ZnMg5GeO8 [No. 71] | MACE-MPA-0 (machine-learned potential) | volume per atom 10.3 Å³ per atom
SnGeBi4Te8 [P2/m], sheet, 1 layer | r2SCAN | conduction-band effective mass 0.12 m₀
(11-20)-oriented MnYCsBr6 surface [No. 149], 14.0 Å thick layer | EV93 | magnetic moment per atom 0.56 μB per atom
Sr2AgZn [Amm2], (010) surface, 4.5 Å film | r2SCAN | electron work function 2.54 eV
Co2CaSiP [No. 107], neutral Co_{Si} center, supercell of 25 atoms | r2SCAN | DOS within ~0.4 eV of EF 0.588 states/eV per atom
gallium(II) sulfide (GaS) [No. 166], Hf_{Ga} center, 1/14 substitution | r²SCAN+D3(BJ) | a 3.637 Å | lattice constant c 22.45 Å | mean dopant-site bond length (CN = 4) 2.495 Å | per-atom volume change ΔV/V0 -0.675 %
chalcopyrite copper indium diselenide [No. 122], Ta_{In} center, 1/8 substitution | SOGGA (remark: doubtful: the moment doesn't fit the electron count, so bands are partly filled on this k-mesh) | total magnetic moment per cell 1.778 μ_B | largest local magnetic moment (spin contribution) 0.977 μ_B
Co3ZrSi2 [No. 191] | LDA | DOS within ~0.4 eV of EF 0.712 states/eV per atom
CeIr2Sn2 [P4/nmm] | PBEsol | magnetic moment per atom 0.14 μB per atom
Si2S3Se [Cm], As substituting for S (site 2 of 3), 1 in 24 | mBJ | theoretical widest DOS gap near the Fermi level EF 1.885 eV | theoretical E_LUMO − E_HOMO 1.885 eV
MnIn [P4/mmm] | AM05 | magnetic moment per atom 1.39 μB per atom
Hf2Pt [Fd-3m], Sc substituting for Hf (14-fold site), 1 in 16 | BLYP (remark: doubtful: it includes the strain energy of another functional's geometry) | ΔE_sub -0.51 eV
(11-20)-oriented PdBaAs surface [No. 187], 10.8 Å thick layer | PBEsol+SOC | DOS within ~0.2 eV of EF 0.769 states/eV per atom
Cs2LiCrBr6 [P-3m1], (10-10) surface, 19.3 Å film | mBEEF | E_vac − E_CBM 3.78 eV
Ga5In2P7 [No. 8], Zn_{Ga} center (site 1 of 5), 1/10 substitution | HSE06 | theoretical widest DOS gap near the Fermi level EF 2.018 eV | theoretical E_LUMO − E_HOMO 0.000 eV
Sr2ZnNBi [No. 11] | HSE06 | theoretical energy band gap 0.62 eV
Al5GaAs5Sb [No. 6] | HSE06 | theoretical widest DOS gap near the Fermi level EF 1.482 eV | theoretical E_LUMO − E_HOMO 1.482 eV
Pb14Pt3Pd3 [No. 160] | PET-OMAD-S (machine-learned potential) | volume per atom 24.7 Å³ per atom
hexagonal lanthanum bromide, neutral O_{i} center, 24-atom simulation cell, Br-rich chemical potentials | PBEsol | formation enthalpy 0.07 eV
Mg2Fe3P [R-3m], neutral P vacancy, 24-atom cell | r2SCAN (remark: not the ground state) | DOS within ~0.4 eV of EF 0.656 states/eV per atom | degree of spin polarisation around EF -46.04 % | total magnetic moment per cell 27.4 μ_B | largest local magnetic moment (spin contribution) 2.742 μ_B
Al3Co2Ti3 [No. 189], neutral Ti_{Co} center, 24 atoms per supercell, pure elements as reference | PBEsol | formation enthalpy 2.27 eV
AuPtRhTi [No. 119] | PET-MAD-S 1.6 (machine-learned potential) | C44 101.2 GPa | ν (Hill average) 0.324 | longitudinal acoustic velocity (polycrystalline average) 4.511 km/s | transverse elastic wave velocity in the polycrystal 2.302 km/s | Debye temperature ΘD from the average sound velocity 309.2 K
La4N2O, (11-20) film, around 9 Å in thickness, indices relative to the ordered structure's axes, outermost La exchanged for Gd | PBEsol | magnetic moment per atom 1.64 μB per atom
(010)-oriented MoW2Ta surface [No. 44], 11.2 Å thick layer | vdW-DF3-opt1 | DOS within ~0.2 eV of EF 0.666 states/eV per atom
ceria (CeO2) [Fm-3m], (110) surface, 9.5 Å film | mTASK | theoretical lowest direct bandgap 2.255 eV [experimental value: bulk CeO2 (fluorite, Fm-3m): smallest direct gap = 3.37 eV (powder, diffuse reflectance)]
zinc oxide (ZnO) [No. 108], Ni_{Zn} center, 1/16 substitution | WC | theoretical E_LUMO − E_HOMO 0.126 eV
RhPd [P3m1], (11-20) surface, 6.8 Å film | rev-vdW-DF2 (remark: doubtful: it includes the strain energy of another functional's geometry) | γ_surf 2.30 J/m2
Ti2WSi2 [P4/mbm] | HSE03 | theoretical energy band gap 0.00 eV
Al5AuRu4 [No. 123] | PET-OMat-S (machine-learned potential) | ΔEf -0.62 eV/atom
ordered Sn0.125Ge0.875 [No. 6], neutral V_{Ge} center (site 9 of 14), supercell of 32 atoms | LDA (remark: doubtful: a label or description may not fit the structure that was computed) | DOS within ~0.4 eV of EF 0.187 states/eV per atom
Hf2PbC [P63/mmc], P substituting for C, 1 in 8 | r²SCAN+SOC | DOS within ~0.4 eV of EF 0.381 states/eV per atom
Zn5AuNi6 [No. 10], neutral V_{Zn} center (next to 2 Au, 8 Ni and 2 Zn), supercell of 24 atoms | LDA | DOS within ~0.4 eV of EF 0.626 states/eV per atom